DFT (r2SCAN) run on Ca4PdSn8 [Pmm2] finished: free-carrier plasma frequency = 4.30 eV, root mean square (RMS) electron velocity on the Fermi surface = 6.26 ×10⁵ m/s, bulk resistivity × electron mean free path = 18.0 ×10⁻¹⁶ Ω m², smallest principal plasma frequency = 2.96 eV, Drude plasma energy (maximum over directions) = 5.14 eV, ρλ product along the best axis = 12.7 ×10⁻¹⁶ Ω m²
r2SCAN shifted to the HSE06 gap + SOC run on cubic AuSbF6 [Fm-3m] finished: direct absorption coefficient at 589 nm = 2.3 per μm, maximum theoretical PV efficiency for a 0.5-micrometer-thick absorber (direct absorption only) = 23.3 %
r2SCAN+rVV10 run on triclinic C16H20Gd2O20S2 [P-1] finished: electron DOS mass m_de = 13 m_0, conduction band effective density of states N_c at 300 K = 1.2e+21 per cm³, CB1–CB2 separation within the CBM spin channel = 0.26 eV, separation between the spin-up and spin-down conduction band minima = 0.02 eV, m_h* = 5.8 m_0, hole DOS effective mass = 5.7 m_0
DFT (r2SCAN) run on orthorhombic Ga2Zn2Hf [Cmcm] (remark: metallic, and in good metals electrons carry most of the heat) finished: Pugh's ratio B/G = 1.56, speed of sound (longitudinal) = 4.69 km s⁻¹, shear wave velocity = 2.76 km s⁻¹, average acoustic velocity = 3.06 km s⁻¹, θ_Debye = 361 K, amorphous limit of the lattice thermal conductivity = 0.89 W/m·K
hybrid DFT (HSE06) run on tetragonal manganese selenide [P4/nmm] finished: calculated energy gap = 2.58 eV [experiment: MnSe (NaCl type, Fm-3m): band gap = 2.5 eV]
DFT (r2SCAN) run on monoclinic Pt4Ni5Fe2 [C2/m] finished: Fe magnetic moment = 3.28 μB
r2SCAN+rVV10 run on rhombohedral CuBa [R-3m] finished: interband contribution to ε_2 at 0.5 eV = 54, interband contribution to ε_2 at 0.75 eV = 33, interband contribution to ε_2 at 1 eV = 22, interband contribution to ε_2 at 1.25 eV = 17, interband contribution to ε_2 at 1.5 eV = 20, interband contribution to ε_2 at 2 eV = 7.3
DFT (r2SCAN) run on orthorhombic Pu2US6 [Immm] finished: maximum ρλ over the transport axes = 131 ×10⁻¹⁶ Ω m², current spin polarization = 100 %
DFT (r2SCAN) run on monoclinic GaZn4Ag [C2/m] (remark: metallic, and in good metals electrons carry most of the heat) finished: Pugh's ratio B/G = 3.18, speed of sound (longitudinal) = 3.54 km s⁻¹, shear wave velocity = 1.67 km s⁻¹, average acoustic velocity = 1.87 km s⁻¹, θ_Debye = 223 K, amorphous limit of the lattice thermal conductivity = 0.61 W/m·K
r2SCAN+U+rVV10 shifted to the HSE06 gap run on monoclinic potassium tetrachlorocobaltate [P21/c] finished: n_∞ = 1.63, electronic contribution to the dielectric constant = 2.66, index of refraction at 589 nm = 1.65, long-wavelength birefringence = 0.005, birefringence Δn at 589 nm = 0.005, V-number = 43
r2SCAN+U run on monoclinic WNiDyNaO6 [P21] finished: mean local plus induced spin moment per Ni atom = 2 μB
DFT (r2SCAN) run on spinel cadmium chromium sulfide finished: Cr magnetic moment = 2.81 μB, S magnetic moment = -0.07 μB [experiment: ordered moment = 3 μB (normal cubic spinel, single crystal, for Cr, 2 K, SQUID magnetometry)]